DFT results

At the rigid-ion Morse (force field) level, cubic CaZrO3 [Pm-3m] (at 4.5 GPa) shows a lowest optical phonon at the zone centre (negative if imaginary) of -85.02 cm⁻¹. In experiments on unstrained GaAs (F-43m), the highest zone-centre phonon is 269 cm⁻¹ (far-infrared ellipsometry). At the GFN1-xTB (tight binding) level, cubic GaAs (+4.5% uniaxial strain along [110]) (remark: without LO-TO splitting) shows a highest zone-center phonon of 215 cm-1. According to PET-OMat-S (machine-learned potential), Zn2SiO4 [I-42m] has a bulk modulus of 100 GPa. Experimentally, unstrained Sb2Se2Te (R3m) has a volume of 28.79 Å³/atom (diffraction). According to PBE+D3, Sb2Se2Te [R-3m] (+2% biaxial strain in the (0001) plane) has a volume of 30.0 Å³/atom.